Benchmark for KV4(P4O13)(PO4)(P2O7) (P-1)

Volume
- calculated, r²SCAN+U: 12.29 Å³/atom
- experiment: 12.15 Å³/atom (diffraction)